[PBEsol+DMFT] ZrVS3Se (Pm): calculated band gap = 0.00 eV
[DFT (r2SCAN)] cadmium lead arsenide CdPbAs2 (#122): calculated density = 6.498 g/cc, average nearest-neighbour interatomic distance = 2.675 Å, unit cell dimension a = 6.219 Å, c = 12.41 Å, average nearest-neighbor distance at the 4-coordinate Pb site = 2.723 Å
[DFT-PBEsol] L12 TiPt3 (Pm-3m), +1% uniaxial strain along [001]: calculated band gap = 0.00 eV
[PBEsol+SOC] ordered Ta0.5Nb0.5C (#187), 5 GPa: average DOS within approximately ±0.2 eV of the Fermi level = 0.413 states/eV per atom, mean Fermi velocity ⟨vF⟩ = 4.311 10⁵ m/s
[HSE06+D3] carbon disulfide (#64): calculated minimum direct band gap = 4.269 eV, median of the optical transition energies = 5.285 eV
[DFT-PBEsol] Li2SiSO6 (#146): total (electronic + ionic) dielectric constant = 9.6
[DFT (LDA)] Cd2HgS2Te (#8), 3 GPa: cell volume per atom = 25.4 Å³ per atom
[hybrid DFT (HSE06)] titanium telluride Ti2Te (#63): average DOS within approximately ±0.2 eV of the Fermi level = 0.385 states/eV per atom
[vdW-DF-cx] delta-gallium selenide: calculated band gap = 1.10 eV; vs measured: GaSe (P63mc): band gap = 3.5 eV (film, 1 layer, 77 K, scanning tunnelling spectroscopy)
[PET-OMat-S (machine-learned potential)] indium gallium aluminum antimonide InGaAl3Sb5 (#160), (0001) plane strained biaxially by +1.5%: cell volume per atom = 32.1 Å³ per atom
[DFT (r2SCAN)] Mo3Se4 (R-3): unit cell dimension a = 9.726 Å, c = 11.36 Å, calculated density = 6.466 g/cc, average nearest-neighbour interatomic distance = 2.547 Å; vs measured: a = 9.567, c = 11.176 Å (rhombohedral Chevrel phase), density = 6.8 g/cm³ (X-ray density from lattice parameters)
[MS0] In4N2PSb (#8): average DOS within approximately ±0.2 eV of the Fermi level = 0.166 states/eV per atom
[DFT (LDA)] cesium telluride Cs2Te5 (#12): harmonic mean of the directional hole effective masses = 0.426 mₑ
[MACE-MPA-0 (machine-learned potential)] Ca3GeSe4 (#123): K0 = 51 GPa
[TM] SnI2O3S2 (P3121) (remark: doubtful: it includes the strain energy of another functional's geometry): formation energy from the elements = -0.64 eV/atom
[HSE06+BSE] stannous fluoride (#129): n_BSE(589 nm) = 2.396